DFT results

## Mg3Al2N4 (C2/c), -1.2% uniaxial strain along [100]
PET-OMAD-S (machine-learned potential) results
volume: 10.8 Å³ per atom

## NbGe3 (Pm-3n)
PET-OMat-S (machine-learned potential) results
shear modulus (Hill average): 38.66 GPa
Young's modulus (Hill average): 104.1 GPa
elastic constant C11: 216.2 GPa
elastic constant C12: 61.76 GPa
elastic constant C44: 23.38 GPa
Poisson's ratio (Hill average): 0.347

## CoAuRuAl (Pmmm), at 9 GPa
PBEsol results
magnetic moment: 0.54 μB per atom

## iridium
LDA results
density of states within about 0.2 eV of the Fermi level: 0.912 states/eV per atom
mean Fermi velocity: 7.930 10⁵ m/s
shear modulus (Hill average): 238.8 GPa
Young's modulus (Hill average): 595.4 GPa
elastic constant C11: 625.7 GPa
elastic constant C12: 274.4 GPa
lab value: shear modulus = 210 GPa (fcc, 298 K, annealed), Young's modulus = 530 GPa (fcc, approximate), C11 = 600 GPa (single crystal, 294 K), C12 = 242 GPa (single crystal, 300 K)

## Mg3Cd3S5Se (P3m1), +6.75% shear strain between [1-100] and [11-20]
SevenNet-l3i5 (machine-learned potential) results
energy relative to the unstrained cell: 5.799 meV/atom
shear stress: 1.103 GPa

## Li3Al2 (R-3m), +2% biaxial strain in the (0001) plane
PBEsol results
strain normal to the (0001) plane: -0.112 %

## trigonal selenium (P3_221), -0.75% uniaxial strain along [11-20]
rev-vdW-DF2 results
remark: doubtful: it relaxed to a cell whose proportions differ from the given one's by over 8%
electron effective mass: 0.10 electron masses

## ordered In2.5Al0.5N2P (Cm)
PBE+D3(BJ) results
remark: doubtful: it includes the strain energy of another functional's geometry
formation energy: -0.10 eV per atom

## Ba3TaSn2O9 (P4/mmm), on the lattice of Ba3TaTi2O9
LAK results
remark: doubtful
density of states within about 0.4 eV of the Fermi level: 0.117 states/eV per atom

## PbSi3C4 (P3m1)
PBE results
remark: without LO-TO splitting
highest zone-center phonon: 878 cm⁻¹

## Bi2SeTe2, two-dimensional crystal, +2% uniaxial strain in its plane, at right angles to a shortest lattice vector
PBEsol results
remark: doubtful
ionization energy: 5.97 eV

## TaNbCN (P4/mmm)
PBEsol results
density of states within about 0.2 eV of the Fermi level: 0.387 states/eV per atom
mean Fermi velocity: 8.744 10⁵ m/s

## Sr2ZrTiO6 (P4mm)
SevenNet-l3i5 (machine-learned potential) results
energy relative to the Pmm2 structure: 4.49 meV/atom

## PdAuSn8 (C222), +0.8% biaxial strain in the (010) plane
rSCAN results
volume: 25.0 Å³ per atom

## RbInS2 (P63/mmc)
PBEsol results
theoretical smallest direct gap: 1.979 eV

## TaMo3 (Pm-3n)
PBEsol results
density of states within about 0.2 eV of the Fermi level: 0.863 states/eV per atom

## ordered GaP0.5Sb0.5 (P-4m2)
r2SCAN+D4 results
volume: 24.0 Å³ per atom

## GeSb2Se2Te2, two-dimensional crystal
PBE results
mean in-plane Young's modulus of the sheet: 79.33 N/m

## PbSiGe2 (P3m1), -1% biaxial strain in the (11-20) plane
PBEsol results
volume: 25.7 Å³ per atom

## cubic BaF2 (Fm-3m)
PBE results
electron effective mass: 0.49 electron masses

## ordered AgAl0.5Ga0.5Se2 (I-4)
LDA results
lowest optical phonon at the zone centre (negative if imaginary): 28.13 cm⁻¹

## Y3AlP4 (Pm-3m)
PET-MAD-S 1.6 (machine-learned potential) results
longitudinal speed of sound in a polycrystal: 6.095 km/s
transverse speed of sound in a polycrystal: 3.549 km/s
elastic Debye temperature: 418.8 K

## TiPS3, two-dimensional crystal
PBEsol results
lattice constant a: 5.855 Å
mean distance to the nearest neighbour: 2.144 Å
height between the outermost atoms: 3.133 Å

## ZrCuSi2 (P4/nmm)
r2SCAN results
lowest optical phonon at the zone centre (negative if imaginary): 142.3 cm⁻¹

## BiVSe4 (Cmcm)
PBEsol results
formation energy: -0.28 eV per atom

## ordered Zr0.5Ti0.5N (P4/mmm), +1% biaxial strain in the (110) plane, other dimensions held
SCAN results
density of states within about 0.2 eV of the Fermi level: 0.410 states/eV per atom
mean Fermi velocity: 7.444 10⁵ m/s

## LaYAl2O6 (R32)
MACE-MPA-0 (machine-learned potential) results
lowest optical phonon at the zone centre (negative if imaginary): -76.38 cm⁻¹

## CuAu-ordered copper indium diselenide
SevenNet-l3i5 (machine-learned potential) results
formation energy: -0.44 eV per atom
lab value: CuInSe2 (I-42d): formation enthalpy = -200 kJ/mol

## wurtzite boron arsenide
PBE results
lattice constant a: 3.389 Å
lattice constant c: 5.608 Å
density: 5.103 g/cm³
mean distance to the nearest neighbour: 2.080 Å
lab value: BAs (F-43m): density = 5.22 g/cm³

## ordered Si0.5Ge0.5 (P-3m1), +2.4% biaxial strain in the (0001) plane, other dimensions held
GFN1-xTB (tight binding) results
theoretical smallest direct gap: 0.484 eV

## K5NaSe3 (P-62m)
PBE results
volume: 37.7 Å³ per atom

## Li2RhAl (F-43m), +3.6% uniaxial strain along [110]
PBEsol results
density of states within about 0.2 eV of the Fermi level: 0.335 states/eV per atom
mean Fermi velocity: 7.620 10⁵ m/s
uniaxial stress, positive in tension: 4.393 GPa